Simulation summary

At the DFT (r2SCAN) level, Pd3ScCa2As4 (P-4m2, no. 115) shows a lattice parameter a of 4.243 Å and a unit-cell edge length c of 11.06 Å.
At the rev-vdW-DF2 level, Ti2HfTe6 (P-31m, no. 162) (remark: doubtful: it includes the strain energy of another functional's geometry) shows a formation energy per atom of -0.75 eV atom⁻¹.
According to DFT (PBEsol), Heusler AlFe2Mn (Fm-3m, no. 225) (remark: not the ground state) has a DOS within ~0.4 eV of EF of 0.900 states/eV per atom, a spin polarization ratio near the Fermi energy of 70.80 % and a largest local magnetic moment (spin contribution) of 2.175 μ_B.
According to PET-OMat-S (machine-learned potential), Fe2MoMn (Immm) has a shear modulus (VRH average) of 75.17 GPa, a Young's modulus E in the Hill approximation of 197.1 GPa, an elastic tensor component C11 of 305.2 GPa, an elastic tensor component C12 of 67.45 GPa, an elastic tensor component C13 of 148.7 GPa and an elastic tensor component C33 of 226.3 GPa.
According to revTPSS, neutral antisite silicon on the carbon sublattice (next to 1 C) in GeSi8C3 (Pmm2, no. 25) (cell size N_atoms = 24) has a DOS within ~0.4 eV of EF of 0.103 states/eV per atom.
At the hybrid DFT (HSE06) level, neutral interstitial niobium in Al5NbTi4 (Cm, no. 8) (cell size N_atoms = 30) (remark: doubtful: a label or description may not fit the structure that was computed) shows a DOS within ~0.4 eV of EF of 0.513 states/eV per atom.
At the DFT (r2SCAN) level, TaAlCoCu3 (R3m) shows a volume per atom of 12.7 Å³/atom.
According to HSE06+D3, a 2D sheet of hafnium disulfide (R-3m, no. 166) (3 layers thick) has a calculated VBM–CBM gap of 1.97 eV. As measured, bulk HfS2 (P-3m1) has a band gap of 2.02 eV (300 K, transmittance and thermoreflectance).
At the DFT (PBEsol) level, a neutral missing selenium atom in a sheet of Hf5S8Se2 (cell size N_atoms = 30) shows an E_vac − EF of 4.91 eV.
At the DFT (r2SCAN) level, the (100) Pd7V5 surface (C2/m, no. 12) (film thickness 12.2 Å) shows an E_vac − EF of 4.41 eV.
According to DFT (r2SCAN), RbCaVI2Cl4 (C2) has a magnetization M of 0.22 μB/atom.
At the DFT (r2SCAN) level, Lu2Y2S3O4 (Amm2, no. 38) shows a formation energy per atom of -3.18 eV atom⁻¹.